First-principles data

DFT-PBEsol run on tetragonal Fe₆MnPt (P4/mmm) finished: N(E) within ~0.2 eV of EF = 1.081 states/eV per atom, degree of spin polarisation around EF = 9.64 %, maximum spin magnetic moment on a single atom = 2.549 μ_B
DFT-PBE run on trigonal Li₂PtC₂ (P3̄m1), uniaxial [112̄0] strain of +1% finished: N(E) within ~0.2 eV of EF = 0.023 states/eV per atom, strain-induced change in total energy = 0.082 meV atom⁻¹, uniaxial stress (tension positive) = 0.268 GPa
DFT-PBEsol run on trigonal CdZnTe₂ (P3m1) finished: volume = 30.8 A^3/atom
GFN1-xTB (tight binding) run on rhombohedral PbSi₄C₅ (R3m), ε_biax = -1.2% in the (0001) plane finished: volume = 12.1 A^3/atom
PBE+D3(BJ) run on monoclinic Al₄P₂AsSb (Cm) (remark: doubtful: it includes the strain energy of another functional's geometry) finished: heat of formation = -0.36 eV/atom
DFT-PBE run on MnSe (R-3m) finished: maximum spin magnetic moment on a single atom = 4.164 μ_B
PBE+D3(BJ) run on ZrTe2 (P-3m1), at 3 GPa finished: cell length a = 3.776 Å, cell parameter along the c axis = 6.377 Å, density ρ = 7.303 g/cm3, ⟨dNN⟩ = 2.853 Å, mean Te-site bond distance (CN = 3) = 2.853 Å [expt.: ZrTe2 (P-3m1) at ambient pressure: density = 6.38 g/cm³; ZrTe2 (octahedral, P-3m1) at ambient pressure: a = 3.95, c = 6.63 Å (metal-rich sample)]
DFT-r2SCAN run on orthorhombic Sc₂PCl (Fmmm) finished: maximum first-shell bond length around chlorine = 2.665 Å
rVV10 run on monoclinic ZrSe₂ (zirconium diselenide) (P2₁/c) finished: polycrystalline shear modulus in the Voigt-Reuss-Hill approximation = 27.78 GPa, Hill Young's modulus EH = 70.44 GPa, ν_VRH = 0.268, polycrystalline longitudinal elastic wave velocity vl = 3.932 km/s, polycrystalline transverse sound velocity = 2.214 km/s
MS2 run on tetragonal ZrMoC₂ (P4/mmm), ε_biax = -0.75% in the (001) plane finished: N(E) within ~0.2 eV of EF = 0.411 states/eV per atom, average Fermi velocity = 6.400 10⁵ m/s
DFT-r2SCAN run on tetragonal GaH₂F (P4/mmm) (remark: without LO-TO splitting) finished: highest optical phonon frequency at Γ = 1840 cm-1
PET-MAD-S 1.6 (machine-learned potential) run on monoclinic InGa₃Sb₄ (Pm) finished: Debye temperature from elastic constants = 236.0 K
revPBE run on Mo₂Se₃S, free-standing 2D crystal (remark: doubtful: it includes the strain energy of another functional's geometry) finished: heat of formation = -0.69 eV/atom
PET-OMAD-S (machine-learned potential) run on tetragonal MgPbO₂ (P4/nmm) finished: volume = 17.8 A^3/atom
DFT-PBEsol run on tetragonal LiNbO₃ (lithium niobate) (P4mm) finished: heat of formation = -2.58 eV/atom [expt.: LiNbO3 (rhombohedral, R3c): formation enthalpy = -1342 kJ/mol (powder, 298 K, oxide melt solution calorimetry with thermochemical cycle)]
PBE+U run on rhombohedral CsBa₂Co₂F₉ (R3m) finished: cell length a = 5.993 Å, cell parameter along the c axis = 21.34 Å
PBE0@PBE run on Ag2TaNbO6 (R3) finished: theoretical smallest direct gap = 4.751 eV
PET-MAD-S 1.6 (machine-learned potential) run on rhombohedral Ti₃V₂CN₄ (R3m) finished: volume = 9.3 A^3/atom
PET-OMAD-S (machine-learned potential) run on orthorhombic ZrTaSi₂ (Pmmn) finished: volume = 16.6 A^3/atom
PET-OMat-S (machine-learned potential) run on tetragonal RbMnTe₂ (I4̄m2) finished: volume = 35.3 A^3/atom
PET-OMat-S+D3(BJ) (machine-learned potential) run on tetragonal Cd₆ZnS₇ (I4̄m2), ε_biax = -3% in the (110) plane finished: strain-induced change in total energy = 7.476 meV atom⁻¹, average of the two in-plane principal stresses (tension taken as positive) = -1.660 GPa
DFT (LDA) run on cubic CSi₅N₈ (F4̄3m) (remark: doubtful) finished: harmonic average of the effective mass of holes over crystal directions = 0.710 m_0
r2SCAN+rVV10 run on Sn3Si5 (P3m1) finished: N(E) within ~0.2 eV of EF = 0.209 states/eV per atom
PBE+U run on monoclinic LiCu₂CrF₇ (C2/c) finished: maximum spin magnetic moment on a single atom = 2.960 μ_B